First-principles data

Formula, Space group, System, Method, Remark, Result, expt.
Ag5PO4Se, No. 129, "antimony-for-phosphorus substitution, 1 of 4 replaced", r2SCAN+D3(BJ)-ATM, -, ΔE_sub 5.14 eV, -
Ni2B, No. 62, -, optB86b-vdW, doubtful: it includes the strain energy of another functional's geometry, E_f -0.28 eV per atom, "Ni2B (tetragonal, I4/mcm): formation enthalpy = -63.8 kJ/mol, or -0.22 eV/atom (298 K)"
Y6Rh5Cu (010), No. 65, 21.5 Å thick film, PBEsol, -, surface energy σ 1.35 J/m2, -
Ti2WRh, -, "slab model of the (110) surface, ~9 Å thick, outermost Ti replaced by Cr", PBEsol+DMFT, -, calculated bandgap 0.00 eV, -
Ti6RhCu, I4/mmm, "(100) surface, 6.4 Å film", r2SCAN, -, nearest-neighbor distance averaged over all atoms 2.609 Å; separation of the film's two opposite outermost atomic planes 4.394 Å; shortest interatomic distance d_min 2.520 Å, -
Ca3Au4Sn, No. 166, "neutral missing calcium atom (14-fold site), 32-atom supercell, elemental reference states", r2SCAN, -, formation energy E_f 2.09 eV, -
stishovite (SiO2), -, "(100) face, 10.5 Å thick film", PBEsol, -, electron affinity χ 3.90 eV, SiO2 (phase not stated): electron affinity = 0.9 eV
La4PAs3, Cmmm, -, HSE06, doubtful: the gap is so narrow that the bands may be crossed or inverted, calculated bandgap 0.04 eV, -
NpO2F2, R-3m, "sheet, 1 layer", HISS, -, net spin moment 0.20 Bohr magnetons per atom, -
CrPd9Cu2, No. 123, -, PBEsol, not the ground state, density of states within about 0.4 eV of the Fermi energy 1.128 states/eV per atom; spin polarization near EF 20.68 %; maximum atom-resolved spin moment 2.702 Bohr magnetons, -
Mg4La4Bi3SbO2, No. 38, -, r2SCAN, -, volume 24.2 Å³/atom, -
Na2GaI3, No. 71, "bromine-for-iodine substitution (site 2 of 2), 1 of 27 replaced", r2SCAN, -, calculated largest energy gap near the Fermi level 2.872 eV; calculated HOMO-LUMO gap 2.872 eV, -
Rh4CoNi5 (100), No. 12, 19.1 Å thick film, r2SCAN+rVV10, -, net spin moment 1.05 Bohr magnetons per atom, -
Mg3SnSe4 (100), No. 121, 6.1 Å thick film, HSEsol, -, calculated bandgap 1.74 eV, -
WC-type NbN, No. 187, "platinum-for-niobium substitution, 1 of 18 replaced", r2SCAN+SOC, -, ΔE_sub 4.95 eV, -
PbHg3Se4, No. 121, -, r2SCAN, -, E_f -0.27 eV per atom, -
Ta2Ru5Al3, No. 2, "mercury-for-aluminum substitution (site 1 of 2), 1 of 9 replaced", r2SCAN, -, length of lattice vector a 4.345 Å; b-axis lattice constant 5.298 Å; cell length c 6.892 Å; average distance from the dopant site to its 8 nearest neighbors 2.722 Å; volume change per atom 1.435 %, -
Ni3Ge, Pmmn, "(001) surface, 8.6 Å film", HSE06, -, calculated bandgap 0.00 eV, -
MgZnTe2, -, "slab model of the (110) surface, thickness ≈ 11 Å", HISS, -, electron affinity χ 3.22 eV, -
VAl5 (10-10), No. 182, 4.2 Å thick film, r2SCAN, -, net spin moment 0.45 Bohr magnetons per atom, -
K7TaAs4, No. 31, "neutral missing arsenic atom (8-fold site), 24-atom simulation cell", PBE0, -, calculated largest energy gap near the Fermi level 1.636 eV; calculated HOMO-LUMO gap 1.636 eV; net spin magnetic moment per cell 1 Bohr magnetons; maximum atom-resolved spin moment 0.564 Bohr magnetons, undoped K7TaAs4 (Pmn21): band gap = 1.8 eV
BaIr2RhGa4, No. 166, "platinum-for-iridium substitution, 1 of 8 replaced", rMS-RPBEl, -, density of states within about 0.4 eV of the Fermi energy 0.411 states/eV per atom, -
Al2B5N7, No. 5, -, DD-r2SCANH, -, calculated largest energy gap near the Fermi level 5.846 eV; calculated HOMO-LUMO gap 5.846 eV, -
NiAs-type TiS, -, -, PET-OMat-S (machine-learned potential), -, volume 14.8 Å³/atom, volume = 15.18 Å³/atom (diffraction)